Calculated properties

Calculations on Sc2Co7B3 in P6/mmm with DFT (PBE) yield a net moment of 0.31 μB/atom.
Calculations on RuPtMn2 in F-43m with AM05 (remark: not the ground state; doubtful) yield a net moment of 1.19 μB/atom.
Calculations on rhombohedral Ti2Hf3N5 in No. 166 (-2.25% biaxial strain in (0001), no Poisson relaxation) with DFT (PBEsol) yield a mean distance to the nearest neighbour of 2.151 Å, a shortest distance from N to its first shell of neighbours of 2.101 Å and a longest distance from N to its first shell of neighbours of 2.202 Å.
Calculations on cubic NiTiSi in No. 216 (ε_biax = -2.4% in the (110) plane) with DFT (r2SCAN) yield a computed band gap of 0.77 eV.
With r2SCAN+D3(BJ), we obtain for PBr3 in P63 (+1% biaxial strain in the (0001) plane, other dimensions held) a mean distance to the nearest neighbour of 2.237 Å, a shortest distance from Br to its first shell of neighbours of 2.237 Å and a longest distance from Br to its first shell of neighbours of 2.237 Å.
Calculations on orthorhombic Mo3WS8 in No. 25 with DFT (LDA) (remark: doubtful) yield a mean electron mass of 0.71 m_e.
With GW (G0W0 from PBE), we obtain for tetragonal Ga4NP3 in No. 115 ([100]–[001] shear strain: +6.75%) a computed smallest direct gap of 0.853 eV.
Calculations on orthorhombic Cd5S3SeTe in No. 44 with PET-OMat-S+D3(BJ) (machine-learned potential) yield a lowest optical phonon at the zone centre (negative if imaginary) of 25.82 cm⁻¹.
Calculations on MgZn3S2Se2 in P3m1 with PET-MAD-S 1.6 (machine-learned potential) yield a lowest optical phonon at the zone centre (negative if imaginary) of 46.41 cm⁻¹.
With PET-OMAD-S (machine-learned potential), we obtain for orthorhombic SiGe in No. 51 (ε_biax = -1% in the (010) plane) (remark: without LO-TO splitting) a top optical phonon of 489 cm-1. Measurements on Si0.5Ge0.5 (diamond-type random alloy, Fd-3m) find a highest zone-centre phonon of 490 cm⁻¹ (film, 300 K, Raman scattering).
With r2SCAN+rVV10, we obtain for diamond-cubic germanium in No. 227 (external pressure of 1.5 GPa) a bulk modulus of 82 GPa. Experimentally, Ge (diamond cubic, Fd-3m) at ambient pressure has a bulk modulus of 75.8 GPa.
With DFT (PBE), we obtain for PtNi3Si4 in R3 (remark: doubtful: it includes the strain energy of another functional's geometry) an energy of formation of -0.34 eV/atom.